Computed values

Compound  Symmetry  System  Functional  Calculated band gap [eV]  measured
Ga2AlP2As (010) surface  Cm  film 7.8 angstroms in thickness  PBE0@PBE  2.56  -
tungsten ditelluride  R3m  two-dimensional structure, 3 monolayers  PBE0@PBE  2.04  WTe2 (1T', 6-layer polytype): band gap 0.06 eV (quantum spin Hall monolayer on bilayer graphene/6H-SiC, scanning tunneling spectroscopy)
cubic perovskite CaSnO3  Pm-3m  -  LDA  2.02  CaSnO3 (orthorhombic perovskite, Pnma): band gap 4.4 eV
Cd2SeS  P-4m2  -  r2SCAN  1.22  -
AlB5As6  Pm  -  HSE03  1.02  -
NaSnSb (10-10) surface  P6_3mc  film 3.7 angstroms in thickness  HSE06  1.06  -
Al3PAs2 (100) surface  I-4m2  film 3.9 angstroms in thickness  PBEsol  1.94  -
GaAlO3  R-3  -  GW (G0W0 from PBE)  5.90  GaAlO3 (alloy, R-3c): band gap 6.45 eV (film, XPS energy-loss onset)
Sn3SiS8  C2/m  two-dimensional structure, 2 monolayers  HSE06@PBE  1.99  -
Ru3Al (010) surface  Immm  film 4.3 angstroms in thickness  PBEsol  0.00  -
In4Se3S  C2/m  -  PBE+D3(BJ)  0.47  -
Al8As3PSb4  R3m  -  HSE06  1.17  -
PdAs2  C2/c  -  HSE06  0.81  -
yttrium niobate  P2_1  -  PBEsol  2.82  YNbO4 (C2/c): band gap 4.1 eV
CsKH2F4  I422  -  PBE+D3(BJ)  6.50  -
RbO (100) surface  Immm  film 8.3 angstroms in thickness  PBEsol  0.98  -